DFT-PBEsol predicts that Ru$_7$Co (space group P4/mmm) has a density of states within about 0.2 eV of the Fermi level of 1.123 states/eV per atom.
DFT-PBE predicts that GeSi$_3$O$_8$ (space group P2/m) has a shortest distance from Si to its first shell of neighbours of 1.782 Å and a longest distance from Si to its first shell of neighbours of 1.834 Å.
r²SCAN+rVV10 predicts that GeScGa3Te7 (space group P3m1) has a density of 6.088 g/cm³, a mean distance to the nearest neighbour of 2.795 Å, a lattice constant a of 4.050 Å, a lattice constant c of 23.43 Å and a mean distance from the Sc site to its 6 nearest neighbours of 2.922 Å.
PET-OMat-S+D3(BJ) (machine-learned potential) predicts that In$_4$AlP$_5$ (space group R3m) (uniaxially strained by +1% along [0001]) has an energy relative to the unstrained cell of 0.852 meV/atom and a uniaxial stress, positive in tension of 1.141 GPa.
PET-MAD-S 1.6 (machine-learned potential) gives L12 Pt$_3$In (space group Pm-3m) a longitudinal speed of sound in a polycrystal of 3.832 km/s, a transverse speed of sound in a polycrystal of 1.886 km/s and an elastic Debye temperature of 249.2 K. Measurements on it find a Debye temperature of 272 K (Cu3Au type, calorimetric, extrapolated to 0 K).
GW (G0W0 from PBE) gives InScNP (space group P3m1) (+0.75% equibiaxial strain in (0001)) a calculated smallest direct gap of 1.825 eV.
WC gives Rb$_2$CaH$_4$ (space group I4/mmm) (-3% (110) biaxial strain, out-of-plane dimension fixed) a mean electron mass of 0.70 electron masses.
DFT-PBE predicts that antifluorite potassium hexachlorostannate has a volume of 29.5 Å³ per atom. Experimentally, it has a volume of 27.64 Å³/atom (diffraction).